Calculated properties

With r2SCAN+rVV10, we obtain for As2 Ba2 Te5 in P2$_{1}$, No. 4 a calculated least direct gap of 0.44 eV and a calculated band gap with spin-orbit coupling of 0.39 eV.
Calculations on paracostibite (CoSbS) with HSE06 yield a calculated least direct gap of 1.34 eV, a calculated band gap with spin-orbit coupling of 1.32 eV and a calculated least direct gap with spin-orbit coupling of 1.34 eV. Experiment gives it a band gap of 0.69 eV (thermal gap from high-temperature resistivity, Arrhenius fit of resistivity) and a band gap of 0.69 eV (polycrystal, Arrhenius slope of the intrinsic resistivity above 700 K).
With HSE06, we obtain for KVCl4 in I-4 a calculated least direct gap of 3.54 eV.
Calculations on F6 Ga1 Mg1 Na1 in P$\bar{3}$1c, No. 163 with r²SCAN yield a calculated least direct gap of 7.44 eV.
With HSE06, we obtain for K2 Na1 Pa1 Te4 in P2/m, No. 10 a calculated least direct gap of 1.83 eV, a calculated band gap with spin-orbit coupling of 1.43 eV and a calculated least direct gap with spin-orbit coupling of 1.65 eV.
With HSE06, we obtain for La1 Mn3 O12 Rh4 in Im$\bar{3}$, No. 204 a calculated least direct gap of 2.35 eV.
With HSE06, we obtain for Ag3 F6 Fr1 in P1, No. 1 a calculated least direct gap of 2.23 eV and a calculated band gap with spin-orbit coupling of 2.19 eV.
Calculations on Rb5 S5 U1 in C2/m, No. 12 with r2SCAN+rVV10 yield a calculated least direct gap of 1.30 eV and a calculated band gap with spin-orbit coupling of 1.05 eV.
With HSE06, we obtain for Ba2 Cs1 Pa1 S5 in Immm, No. 71 a calculated least direct gap of 2.65 eV, a calculated band gap with spin-orbit coupling of 2.48 eV and a calculated least direct gap with spin-orbit coupling of 2.52 eV.
With HSE06, we obtain for Bi1 O4 Pm1 in C2/c, No. 15 (remark: 4f levels left out) a calculated least direct gap of 2.36 eV, a calculated band gap with spin-orbit coupling of 2.30 eV and a calculated least direct gap with spin-orbit coupling of 2.38 eV.
Calculations on Rb7Cu3O8 in P1 with HSE06 yield a calculated least direct gap of 2.67 eV and a calculated band gap with spin-orbit coupling of 2.62 eV.
Calculations on Rb2Na4Be2O5 in P42/mnm with HSE06 yield a calculated least direct gap of 4.14 eV and a calculated band gap with spin-orbit coupling of 4.14 eV.
Calculations on Ca3 Mg1 O8 Si2 in P2$_{1}$/c, No. 14 with HSE06 yield a calculated least direct gap of 6.85 eV and a calculated band gap with spin-orbit coupling of 6.81 eV.
With r2SCAN+rVV10, we obtain for C$_{7}$H$_{8}$N$_{2}$O$_{3}$S in P$\bar{1}$, No. 2 a calculated least direct gap of 3.63 eV.
With HSE06, we obtain for MgGaF5 in C2221 a calculated least direct gap of 8.44 eV and a calculated band gap with spin-orbit coupling of 8.33 eV.
Calculations on Br1 Cs2 I3 Pd1 in Amm2, No. 38 with HSE06 yield a calculated least direct gap of 2.25 eV, a calculated band gap with spin-orbit coupling of 1.85 eV and a calculated least direct gap with spin-orbit coupling of 2.07 eV.